rock-salt scandium nitride (Fm$\bar{3}$m), under 10 GPa by rSCAN -> calculated E$_g$ (direct) 1.190 eV; vs observed: ScN (rock-salt, Fm-3m) at ambient pressure: smallest direct gap 2.1 eV
In$_2$AlP$_2$As (P3m1), (0001) biaxial strain, ε = -1.5% by PBE -> calculated E$_g$ (direct) 0.875 eV
Sn$_2$HfTiO$_6$ (I4mm) by WC -> calculated E$_g$ (direct) 2.223 eV
zinc-blende ZnS (F-43m) by PBEsol -> calculated E$_g$ (direct) 1.881 eV; vs observed: band gap 3.68 eV (cubic, 298 K)
BaSrZr$_2$O$_6$ (Pmm2), -2% [100] uniaxial strain by HSE06@PBE -> calculated E$_g$ (direct) 5.551 eV
Y$_2$ScInN$_4$ (R3m), (0001) biaxial strain, ε = -4.5% by PBEsol -> calculated E$_g$ (direct) 0.967 eV
beta-yttrium pyrosilicate by GW (G₀W₀@PBE) -> calculated E$_g$ (direct) 6.864 eV
InPS$_4$ (I$\bar{4}$), under 3 GPa by HSE06@PBE -> calculated E$_g$ (direct) 3.465 eV; vs observed: InPS4 (I-4) at ambient pressure: band gap 3.44 eV
In$_3$Ga$_3$WO$_{12}$ (R3), (0001) biaxial strain, ε = +1% by r2SCAN+rVV10 -> calculated E$_g$ (direct) 2.919 eV
CdZnIn$_4$O$_8$ (F$\bar{4}$3m), -0.75% [001] uniaxial strain by revPBE -> calculated E$_g$ (direct) 1.311 eV
Sb4S2TeSeI4 (Pm) by HSE06@PBE -> calculated E$_g$ (direct) 1.648 eV
Si$_2$GeSn (P$\bar{4}$m2), (001) biaxial strain, ε = -2% by revPBE -> calculated E$_g$ (direct) 0.283 eV
BaPbPI (Pmm2) by GLLB-SC -> calculated E$_g$ (direct) 1.764 eV
trigonal selenium by r2SCAN (remark: doubtful: it relaxed to a cell whose proportions differ from the given one's by over 8%) -> calculated E$_g$ (direct) 1.485 eV; vs observed: smallest direct gap 1.95 eV (at an unstated temperature)
Ga$_3$PAsSb (Imm2), +1.2% [001] uniaxial strain by GLLB-SC -> calculated E$_g$ (direct) 0.682 eV
SnGeO$_3$ (C2/m) by r2SCAN+rVV10 -> calculated E$_g$ (direct) 1.177 eV